DFT-PBEsol gives GaAlCu₃NiHf₂ in P3m1 ((2,2) superlattice) a V/N of 14.6 Å³/atom.
EAM (force field) predicts that CoTaTi in Fmmm has a V/N of 15.6 Å³/atom.
PET-OMAD-S (machine-learned potential) predicts that ZrSe in Cmcm has a V/N of 19.3 Å³/atom.
PET-OMat-S (machine-learned potential) gives In₂AgCuAu₈ in Pmma ((2,2) superlattice) a V/N of 18.3 Å³/atom.
SCAN predicts that K2TaNbO6 in R3m (1 + 1 superlattice) has a V/N of 12.8 Å³/atom.
DFT-PBEsol predicts that ScCdMgN in P2/c ((2,2) superlattice) has a V/N of 17.6 Å³/atom.
PET-OMat-S (machine-learned potential) gives AlTiRu₄Nb₂ in P4/mmm ((2,2) superlattice) a V/N of 15.1 Å³/atom.
In experiments on GeP (C2/m), the volume is 20.75 Å³/atom (90 K, diffraction). WC gives tetragonal germanium monophosphide in I4mm a V/N of 17.6 Å³/atom.
DFT-r2SCAN predicts that TiHfGe₂O₈ in P2/c ((2,2) superlattice) has a V/N of 9.9 Å³/atom.
In the lab, ZnTe (F-43m) shows a volume of 28.08 Å³/atom (diffraction). DFT-r2SCAN gives rock-salt ZnTe in Fm-3m a V/N of 23.5 Å³/atom.
MACE-MPA-0 (machine-learned potential) predicts that Zn₃Ta in P6̄m2 has a V/N of 15.8 Å³/atom.
r2SCAN-L predicts that ordered Mg₀.₅Zn₀.₅O in P4/mmm ((1,1) superlattice) has a V/N of 9.6 Å³/atom.